formula	symmetry	method	volume per atom [Å3/atom]	measured
ZnSnAs2	R3m	PBE+D3(BJ)	25.5	ZnSnAs2 (I-42d): volume = 25.04 Å³/atom (diffraction)